Simulation summary

Formula; Space group; System; Theory; Remark; Electron effective mass [m0]; observed
B1 BaTe; -; -2% biaxial strain in the (110) plane; WC; doubtful; 0.35; -
ZrSiC2; P3m1, no. 156; +2.4% uniaxial strain along [11-20], other dimensions held; rSCAN; doubtful; 0.29; -
iron pyrite (FeS2); -; at 10 GPa; GLLB-SC; -; 0.40; -
Cs2AgSbCl6 double perovskite; -; -; DFT-PBEsol; -; 0.35; -
zinc blende GaP; -; -; GLLB-SC; -; 0.31; electron mass = 0.25 m_e (n-type, cyclotron mass, B along [100], pulsed-field cyclotron resonance)
InAlP2; P3m1, no. 156; on the lattice of GaAlP2; mBJ; doubtful; 0.39; -
tetragonal BaO2; -; at 5 GPa; DFT (LDA); -; 0.52; -
antifluorite Na2Se; Fm-3m, no. 225; at 2 GPa; TASK; -; 0.33; -
B2AlN3; I-4m2, no. 119; -; DFT (LDA); -; 0.42; -
MgZnO2; P4/mmm, no. 123; +3% shear strain between [001] and [100]; PBE+D3(BJ); -; 0.23; -
GaAlN2; R3m, no. 160; at 3 GPa; GLLB-SC; -; 0.25; -
BeZnS2; P3m1; -1% uniaxial strain along [0001]; DFT-PBEsol; -; 0.46; -
ScAl2N3; I-4m2, no. 119; -; DFT-r2SCAN; -; 0.49; -
Ga2AlN3; P3m1, no. 156; -; DFT (LDA); -; 0.22; -
w-BN; P63mc; -; DFT-PBEsol; -; 0.41; -
ScAlN2; R3m; +0.5% uniaxial strain along [1-100]; DFT-PBE; doubtful; 1.77; -
Na3LiBr4; Pm-3m, no. 221; -; DFT-PBEsol; -; 0.32; -
rock-salt AgCl; Fm-3m; at 2 GPa; PBE+D3(BJ); -; 0.26; AgCl (Fm-3m) at ambient pressure: electron mass = 0.43 m_e
ZnO; F-43m, no. 216; -; DFT-PBEsol; -; 0.12; ZnO (phase not stated): electron mass = 0.24 m_e (single crystal, bare mass, magnetic field perpendicular to c, cyclotron resonance)
zinc-blende CdSe; F-43m; -; RPBE; -; 0.06; CdSe (F-43m): electron mass = 0.119 m_e (film, doped, 10.5 nm, 4.2 K, cyclotron resonance)
MgZn3S4; I-42m, no. 121; -; DFT-PBEsol; -; 0.19; -
GeC; R-3m, no. 166; +2.4% uniaxial strain along [0001], other dimensions held; GFN1-xTB (tight binding); -; 0.13; -
HfSiC2; P3m1, no. 156; -; DFT-PBE; -; 0.37; -
wurtzite MgSe; P6_3mc, no. 186; +1% biaxial strain in the (0001) plane; GLLB-SC; -; 0.24; -
CsNa3Cl4; Pm-3m, no. 221; -; DFT-PBEsol; -; 0.43; -
Sr4Te3S; Pm-3m, no. 221; -; DFT-PBEsol; -; 0.34; -
AlBP2; P-4m2, no. 115; on the lattice of GaBP2; DFT-PBE; -; 0.40; -
LaNbS4; C2/c, no. 15; -; DFT-r2SCAN; -; 0.53; -
CdPbSe2; P-4m2, no. 115; -; DFT-PBEsol; -; 0.29; -
wurtzite BP; P63mc; -; SCAN; -; 0.34; BP (zincblende, F-43m): electron mass = 0.67 m_e (300 K)
Cu3VSe4; P-43m, no. 215; -; DFT-PBEsol; -; 1.46; -
rorisite (CaFCl); P4/nmm, no. 129; -1.5% biaxial strain in the (001) plane; DFT-r2SCAN; -; 0.65; -